DFT results

Task: estimate the PBEsol result for hcp elemental cadmium (-1.5% biaxial strain in the (10-10) plane).
Answer: lattice constant c 5.402 Å, density 9.142 g/cm³, mean distance to the nearest neighbour 2.921 Å, shortest distance from Cd to its first shell of neighbours 2.921 Å and strain normal to the (10-10) plane 0.778 %
When unstrained Cd (HCP, P63/mmc) is measured, a = 2.979, c = 5.618 Å. When unstrained Cd (hexagonal, P63/mmc) is measured, the density is 8.65 g/cm³ (298 K).

Q: What does r2SCAN give for lonsdaleite elemental silicon (-3% biaxial strain in the (10-10) plane)?
A: The energy relative to the unstrained cell is 27.27 meV/atom and the mean in-plane stress, positive in tension is -7.522 GPa.

Q: What does PBE give for fluorite calcium difluoride (at 16 GPa)?
A: The bulk modulus is 145 GPa.
In the lab, CaF2 (fluorite, Fm-3m) shows a bulk modulus of 81 GPa (isothermal, zero pressure).

Q: What does PBEsol give for rock-salt HfC (Fm-3m)?
A: The resistivity at 300 K is 13.4 μΩ cm.
In experiments on it, the resistivity is 40 μΩ cm (cubic, 293 K).

Q: What does rSCAN give for cubic trilithium antimonide?
A: The hole mass (harmonic mean over directions) is 0.294 m_e.

Q: What does LDA give for cubic zinc monosulfide?
A: The calculated band gap is 2.16 eV.
Experimentally, it has a band gap of 3.66 eV (β).

Task: estimate the PBEsol result for inverse perovskite Sr3NSb.
Answer: lowest optical phonon at the zone centre (negative if imaginary) 76.52 cm⁻¹, mean lattice thermal conductivity at 300 K 2.507 W/(m K) and mean lattice thermal conductivity at 300 K with a single isotope of each element 2.514 W/(m K)

Task: estimate the Stillinger-Weber (force field) result for zinc-blende CdS (F-43m) (at 4 GPa).
Answer: volume 23.4 Å³ per atom
In experiments on CdS (F-43m) at ambient pressure, the volume is 24.81 Å³/atom (diffraction).

Task: estimate the PBE result for B2 MgTl (Pm-3m).
Answer: density of states within about 0.2 eV of the Fermi level 0.406 states/eV per atom and mean Fermi velocity 12.38 10⁵ m/s

Q: What does TPSS give for AlNi2Hf (Fm-3m) (on the lattice of HfPd2Al)?
A: The density of states within about 0.2 eV of the Fermi level is 0.782 states/eV per atom, the mean Fermi velocity is 3.722 10⁵ m/s and the largest spin moment on one atom is 0.000 μB.

Q: What does PBE give for TaVC2 (P-6m2)?
A: The calculated band gap is 0.00 eV.

Q: What does PBE give for C15 Al2Sc?
A: The calculated band gap is 0.00 eV.
As measured, Al2Sc (Fd-3m) has a band gap of 0 eV (C15 (Cu2Mg type), a metal, no gap).

Q: What does PBE give for rock salt lithium hydride?
A: The mean electron mass is 0.29 electron masses.

Q: What does bond-order (force field) give for ZnTe (F-43m) (at 1 GPa)?
A: The volume is 26.9 Å³ per atom.
As measured, ZnTe (F-43m) at ambient pressure has a volume of 28.08 Å³/atom (diffraction).

Task: estimate the EAM (force field) result for hcp rhenium (at 4 GPa).
Answer: lowest optical phonon at the zone centre (negative if imaginary) 126.8 cm⁻¹

Q: What does PBE+D3(BJ) give for AlBAs2 (P-4m2) (+2% biaxial strain in the (001) plane, other dimensions held)?
A: The hole mass (harmonic mean over directions) is 0.211 m_e, the energy relative to the unstrained cell is 8.780 meV/atom and the mean in-plane stress, positive in tension is 3.719 GPa.